DFT-PBEsol predicts that Mg2PbAs2O8 (#148) has a calculated smallest direct gap of 3.969 eV.

HSE06+D3 gives C2I4O2Pt2 (#15) a calculated smallest direct gap of 2.754 eV.

HSE06+D3(BJ) gives GaSeBr7 (#7) ([100] axis strained uniaxially by +2%) a calculated smallest direct gap of 3.217 eV.

DFT-HSE06 gives Mg2GeO4 (#139) (at p = 16 GPa) a calculated smallest direct gap of 5.726 eV and a hole eff. mass (directional harmonic avg.) of 1.137 m0. As measured, Mg2GeO4 (spinel, Fd-3m) has an optical gap of 5.1 eV (film, spectroscopic ellipsometry).

DFT-r2SCAN gives HgPb3SSe3 (#6) a calculated smallest direct gap of 1.392 eV.

GLLB-SC gives Zn5HgSTe3Se2 (#6) a calculated smallest direct gap of 0.903 eV.

GW (G₀W₀@r²SCAN) gives Ag4HF3 (#221) a calculated smallest direct gap of 1.841 eV.

DFT-HSE06 gives C10H8Br2Cl2N2Pd (#2) a calculated smallest direct gap of 3.990 eV.

r²SCAN+D3(BJ) predicts that C4H6AuF6N2P (#205) (remark: doubtful: the cell may not be fully relaxed) has a calculated smallest direct gap of 4.960 eV.

PBE0 gives SiP2O6F2 (#147) (biaxially strained by +1.5% in the (0001) plane, cell otherwise fixed) a calculated smallest direct gap of 9.369 eV.

TPSSh gives BaZn2As2 (P-3m1) (+2% biaxial strain in the (0001) plane) a calculated smallest direct gap of 0.759 eV and a 50th-percentile optical transition energy of 3.824 eV.

DFT-HSE06 gives PtRbCsH4 (#119) a calculated smallest direct gap of 3.687 eV.

SCAN+rVV10 gives SrPbCr2O8 (I-4m2) a calculated smallest direct gap of 2.734 eV.

LAK predicts that Zn3CdS3Se (#38) has a calculated smallest direct gap of 1.856 eV.

B1WC gives Sr2P2O2Se3 (#12) a calculated smallest direct gap of 1.647 eV.

DD-RSH-CAM gives GeO2 (#40) a calculated smallest direct gap of 8.479 eV and a 50th-percentile optical transition energy of 15.63 eV. Measurements on GeO2 (rutile, P42/mnm) find a band gap of 4.68 eV.

DFT-HSE06 predicts that Al3InSb2As2 (#160) (biaxially strained by -1.5% in the (0001) plane) has a calculated smallest direct gap of 0.367 eV, a strain-induced change in total energy of 4.940 meV/atom and a mean biaxial stress (tension positive) of -2.027 GPa.

DFT-HSE06 gives ZrHfN2O (#107) a calculated smallest direct gap of 3.219 eV, a VRH shear modulus G of 46.11 GPa, a Hill Young's modulus EH of 126.8 GPa, an elastic modulus C11 of 212.8 GPa, an elastic modulus C12 of 139.1 GPa and an elastic modulus C13 of 132.5 GPa.

DFT-HSE06 gives Cu2UP2O10 (#12) (biaxially strained by +1% in the (010) plane) a calculated smallest direct gap of 3.952 eV and a largest atomic spin magnetic moment of 0.788 Bohr magnetons.

DFT-r2SCAN predicts that ZnP2 (#33) (at p = 20 GPa) has a calculated smallest direct gap of 1.964 eV. Measurements on ZnP2 (P41212) at ambient pressure find a smallest direct gap of 2.46 eV (optical spectra).

DFT-HSE06 gives Ba2Lu2O5 (Ima2) (+0.75% biaxial strain in the (100) plane) a calculated smallest direct gap of 3.855 eV.

rVV10 predicts that C5H6N2O5 (P-1) (at 2 GPa) has a calculated smallest direct gap of 2.449 eV.

r²SCAN0 predicts that 2H-GaCuO2 (#194) ([0001] axis strained uniaxially by -1%) has a calculated smallest direct gap of 4.851 eV. Experimentally, unstrained GaCuO2 (Pna21) has a band gap of 1.47 eV (powder, diffuse reflectance absorption edge).

DFT-PBEsol gives Cu2SiTe3 (#9) a calculated smallest direct gap of 0.230 eV.

TM gives CuAg4Cl5 (#160) (biaxially strained by +2.4% in the (0001) plane) a calculated smallest direct gap of 0.279 eV.

LC-ωPBE predicts that IrAsF6 (#148) has a calculated smallest direct gap of 9.437 eV.

r²SCANh predicts that TaNbN2 (Pc) has a calculated smallest direct gap of 1.306 eV.

DFT-HSE06 predicts that InCuBa2O3S (#129) (+4.5% [110]/[001] shear strain) (remark: doubtful: the cells may differ in a second way, such as a distortion that only some of them made, so their differences needn't come from the stated change) has a calculated smallest direct gap of 1.700 eV.

DFT-HSE06 predicts that cubic TaBiBa2O6 (at p = 10 GPa) has a calculated smallest direct gap of 3.472 eV and a hole eff. mass (directional harmonic avg.) of 0.338 m0. As measured, TaBiBa2O6 (R-3) has a band gap of 3.2 eV (film, 40 nm, optical absorption).

DFT-HSE06 predicts that Sc2YLa3O9 (#156) has a calculated smallest direct gap of 5.087 eV.

DFT (LDA) predicts that MgAg2ZrSe4 (I-4) (+1.2% biaxial strain in the (001) plane) has a calculated smallest direct gap of 2.023 eV.

HSE06+D3(BJ) predicts that C12H8AgN5Se3 (C2) has a calculated smallest direct gap of 1.329 eV and a hole eff. mass (directional harmonic avg.) of 0.717 m0.